Simulation summary

With r2SCAN meta-GGA, we obtain for Zn4SSe2Te (Pmm2) a density ρ of 5.165 g/cm^3, a mean distance to the closest neighbouring atom of 2.448 Å, a lattice parameter a of 4.047 Å, a b-axis length of 4.048 Å, a c-axis length of 11.36 Å and a mean distance between the zinc site and the 4 closest atoms of 2.475 Å.

Calculations on RuAl3 (Pm-3n) with WC yield a D(E) averaged from about 0.2 eV below to about 0.2 eV above EF of 0.350 states/eV per atom.

With r2SCAN meta-GGA, we obtain for Hf2P2Se (P-3m1) an orientationally averaged effective hole mass (harmonic average) of 0.204 m0.

With DFT (PBEsol), we obtain for AsBaNa (F-43m) (remark: doubtful) a mean electronic dielectric constant ε∞ of 6.918 and a static refractive index n(0) averaged over directions of 2.630.

With r2SCAN meta-GGA, we obtain for rock-salt CaO (Fm-3m) (uniaxial strain ∥ [110]: +3%, transverse dimensions constant) (remark: without LO-TO splitting) a highest-frequency Γ mode without LO–TO splitting of 295 1/cm. In the lab, unstrained CaO (Fm-3m) shows a highest zone-centre phonon of 311 cm⁻¹.

Calculations on AgPSn (R3m) with PET-OMat-S+D3(BJ) (machine-learned potential) (remark: without LO-TO splitting) yield a highest-frequency Γ mode without LO–TO splitting of 382 1/cm.

Calculations on Cd2S5Zn3 (I-4m2) with r2SCAN0 yield a calculated minimum direct band gap of 3.643 eV.

Calculations on In8PbSn (C2/m) (-0.8% equibiaxial strain in (010)) with r2SCAN meta-GGA (remark: without LO-TO splitting) yield a highest-frequency Γ mode without LO–TO splitting of 112 1/cm.

Calculations on AsCa4OP (I4mm) with HLE16 yield an orientationally averaged effective hole mass (harmonic average) of 0.505 m0.

Calculations on Ca3BPO3 (P63/mmc) with r2SCAN meta-GGA (remark: doubtful) yield an electron band mass of 0.92 m0.

With PBEsol+DMFT, we obtain for Ir3MgV2 (P4/mmm) a long-time d-shell moment in the paramagnet (maximum over sites) of 0.344 Bohr magnetons, a maximum instantaneous local moment of a d shell of 1.844 Bohr magnetons and a quasiparticle mass enhancement factor m*/mb of 1.274.

With r2SCAN meta-GGA, we obtain for LiNbO3-type MgO3Si (at 3 GPa) a calculated minimum direct band gap of 6.724 eV. In the lab, MgO3Si (enstatite, Pbca) at ambient pressure shows a band gap of 8.8 eV (300 K, normal-incidence specular reflectance).